Calculated properties

Calculations on Y2OS2 in P2_1/c with HSE06 yield a calculated largest energy gap near the Fermi level of 3.612 eV and a calculated gap between the highest occupied and lowest unoccupied levels of 3.612 eV.
With M08-SO, we obtain for a neutral Sb-on-P antisite in Ga6P2As3Sb in Pmm2 (24-atom cell) a calculated largest energy gap near the Fermi level of 2.809 eV and a calculated gap between the highest occupied and lowest unoccupied levels of 2.809 eV.
With MS2, we obtain for a neutral Al_Ga center (site 2 of 4) in AlGa4In3N8 in Pm (32-atom cell) a calculated largest energy gap near the Fermi level of 0.844 eV and a calculated gap between the highest occupied and lowest unoccupied levels of 0.844 eV.
Calculations on a 2D sheet of Ge4SSe2Te with PBEsol yield a calculated largest energy gap near the Fermi level of 0.861 eV and a calculated gap between the highest occupied and lowest unoccupied levels of 0.861 eV.
Calculations on a Te_Si center in orthorhombic SiS2 in Ibam (1 in 16) with LDA yield a calculated largest energy gap near the Fermi level of 2.152 eV and a calculated gap between the highest occupied and lowest unoccupied levels of 2.152 eV.
Calculations on a S_As center (site 1 of 2) in CaAsSe3 in P1 (1 in 6) with DD-r2SCANH (remark: doubtful) yield a calculated largest energy gap near the Fermi level of 0.582 eV.
With PBEsol, we obtain for a neutral V_Zn center (4-fold site) in Zn3MgSi2O8 in Imm2 (28-atom cell) a calculated largest energy gap near the Fermi level of 2.830 eV and a calculated gap between the highest occupied and lowest unoccupied levels of 0.000 eV.
With HSE06, we obtain for Nb2Si25C27 in I-4m2 (middle pair) (remark: doubtful: the moment doesn't fit the electron count, so bands are partly filled on this k-mesh) a calculated largest energy gap near the Fermi level of 2.170 eV, a calculated gap between the highest occupied and lowest unoccupied levels of 0.000 eV, a total magnetic moment per cell of 1.25 μ_B and a maximum local spin moment of 0.423 μ_B.
With r2SCAN+D3(BJ)-ATM, we obtain for a neutral O vacancy (site 2 of 2) in LaY3O6 in R3 (30-atom cell) a calculated largest energy gap near the Fermi level of 2.878 eV and a calculated gap between the highest occupied and lowest unoccupied levels of 1.413 eV.
Experiment gives undoped ZnGeN2 (orthorhombic, Pna21) a band gap of 3.3 eV. Calculations on a Si_N center (site 1 of 2) in orthorhombic ZnGeN2 in Pna2_1 (1 in 16) with r²SCAN yield a calculated largest energy gap near the Fermi level of 0.703 eV and a calculated gap between the highest occupied and lowest unoccupied levels of 0.703 eV.
With RS-DDH, we obtain for NbHfAlO6 in P4_2nm a calculated largest energy gap near the Fermi level of 4.545 eV and a calculated gap between the highest occupied and lowest unoccupied levels of 4.545 eV.
In experiments on undoped YVO4 (zircon, I41/amd), the band gap is 3.8 eV (single crystal, optical absorption and reflectance). Calculations on In substituting for Y in YVO4 in Cmcm (1 in 6) with HSE06 yield a calculated largest energy gap near the Fermi level of 5.052 eV and a calculated gap between the highest occupied and lowest unoccupied levels of 5.052 eV.
In experiments on undoped RbSb (P212121), the band gap is 0.88 eV. With RS-DDH, we obtain for a Bi_Sb center (8-fold site) in RbSb in P2_1/c (1 in 16) a calculated largest energy gap near the Fermi level of 1.373 eV and a calculated gap between the highest occupied and lowest unoccupied levels of 1.373 eV.
Calculations on a neutral V_Sc center (site 3 of 3) in InSc5Y2N8 in C2/m (32-atom cell) with DD-RSH-CAM (remark: doubtful: the moment doesn't fit the electron count, so bands are partly filled on this k-mesh) yield a calculated largest energy gap near the Fermi level of 0.260 eV, a calculated gap between the highest occupied and lowest unoccupied levels of 0.000 eV, a total magnetic moment per cell of 2.5 μ_B and a maximum local spin moment of 0.665 μ_B.
With HSE06, we obtain for Pb4SSe3 in P-1 a calculated largest energy gap near the Fermi level of 0.812 eV and a calculated gap between the highest occupied and lowest unoccupied levels of 0.812 eV.
With GW (G0W0 from r2SCAN), we obtain for a Bi_Si center (site 1 of 2) in two-layer pseudowollastonite (CaSiO3) (1 in 6) (remark: doubtful) a calculated largest energy gap near the Fermi level of 3.323 eV.
Experimentally, undoped Cu2MgSiS4 (Pmn21) has an optical gap of 3.2 eV (at an unstated temperature, by diffuse reflectance). Calculations on a Cl_S center (site 2 of 3) in Cu2MgSiS4 in Pmn2_1 (1 in 16) with M08-SO yield a calculated largest energy gap near the Fermi level of 3.530 eV, a calculated gap between the highest occupied and lowest unoccupied levels of 3.530 eV, a total magnetic moment per cell of 1 μ_B and a maximum local spin moment of 0.308 μ_B.
With SCAN+rVV10, we obtain for Cd5Mg2Se2Te5 in Cm a calculated largest energy gap near the Fermi level of 0.740 eV and a calculated gap between the highest occupied and lowest unoccupied levels of 0.740 eV.
Calculations on an Ag_Ca center in WCa2O5 in C2 (1 in 8) with HISS (remark: doubtful: the cell isn't fully relaxed) yield a calculated largest energy gap near the Fermi level of 3.045 eV, a calculated gap between the highest occupied and lowest unoccupied levels of 3.045 eV, a total magnetic moment per cell of 1 μ_B and a maximum local spin moment of 0.534 μ_B.
With HSE06, we obtain for a Cl_S center in Mg4STe3 in Pmm2 (1 in 4) a calculated largest energy gap near the Fermi level of 2.418 eV and a calculated gap between the highest occupied and lowest unoccupied levels of 0.000 eV.
Calculations on a Se_S center in KCs3S2 in P-4m2 (1 in 8) with r²SCAN yield a calculated largest energy gap near the Fermi level of 2.196 eV and a calculated gap between the highest occupied and lowest unoccupied levels of 2.196 eV.
With HSE06, we obtain for a Bi_Pd center in Pt2PdSrO6 in Cmmm (1 in 4) a calculated largest energy gap near the Fermi level of 1.464 eV.
Calculations on a La_Ac center in BiAcK2Se4 in P2/m (1 in 4) with mTASK yield a calculated largest energy gap near the Fermi level of 2.873 eV and a calculated gap between the highest occupied and lowest unoccupied levels of 2.873 eV.
With r2SCAN+D3(BJ), we obtain for a neutral Pd vacancy in KNaPdS2 in Cmc21 (50-atom cell) (remark: doubtful) a calculated largest energy gap near the Fermi level of 1.225 eV.